{"formula": "monoclinic Cr1 Mo3 N4", "sg": "P2/m", "xc": "revPBE", "remark": "doubtful", "density of states within about 0.2 eV of the Fermi level [states/eV per atom]": 0.526}
{"formula": "body-centered cubic molybdenum", "xc": "DFT-PBE", "bulk modulus [GPa]": 261, "measured": "bulk modulus = 260.7 GPa (ultrasonic interferometry)"}
{"formula": "platinum disulfide", "case": "free-standing 2D crystal, on the lattice of PtSe2", "xc": "MACE-MPA-0 (machine-learned potential)", "remark": "without LO-TO splitting", "highest zone-center phonon [cm-1]": 309}
{"formula": "Ta2N", "sg": "P-31m", "xc": "vdW-DF-C09", "remark": "doubtful: it includes the strain energy of another functional's geometry", "formation energy [eV/atom]": -1.22, "measured": "formation enthalpy = -270.7 kJ/mol (298.15 K, combustion bomb calorimetry)"}
{"formula": "1T-HfS2", "sg": "P-3m1", "case": "+3% biaxial strain in the (0001) plane, other dimensions held", "xc": "PBE+D3(BJ)", "electron effective mass [m_e]": 0.72}
{"formula": "zinc-blende gallium arsenide", "case": "+1.6% uniaxial strain along [110]", "xc": "SevenNet-0 (machine-learned potential)", "energy relative to the unstrained cell [meV/atom]": 1.340, "uniaxial stress, positive in tension [GPa]": 1.129}
{"formula": "CaF2-type cobalt disilicide", "case": "at 2 GPa", "xc": "CHGNet 0.3.0 (machine-learned potential)", "volume [Å³/atom]": 12.8, "measured": "CoSi2 (Fm-3m) at ambient pressure: volume = 12.87 Å³/atom (diffraction)"}
{"formula": "orthorhombic ordered CrSe0.5Te0.5", "sg": "Amm2", "xc": "DFT (LDA)", "magnetic moment [μB/atom]": 0.00}
{"formula": "monoclinic Ge1 Mg2 O6 Sn1", "sg": "Cm", "case": "+0.8% biaxial strain in the (100) plane", "xc": "DFT-PBEsol", "longest distance from Ge to its first shell of neighbours [Å]": 1.865, "strain normal to the (100) plane [%]": -0.811}
{"formula": "tetragonal Co1 Fe1 Li2 P2", "sg": "P-4m2", "case": "+1% biaxial strain in the (001) plane", "xc": "DFT-PBEsol", "remark": "doubtful: the average over energy may be far from the value at the Fermi level itself, and can even change the other way", "density of states within about 0.2 eV of the Fermi level [states/eV per atom]": 0.245}
{"formula": "triclinic Co1 Cs1 Mo2 O8", "sg": "P-1", "xc": "PBE+U", "largest spin moment on one atom [μB]": 3.140}
{"formula": "tetragonal Nb1 O10 Ta1 V2", "sg": "P4", "case": "+2.25% shear strain between [100] and [001]", "xc": "DFT-PBEsol", "energy relative to the unstrained cell [meV/atom]": 0.828, "shear stress [GPa]": 0.892}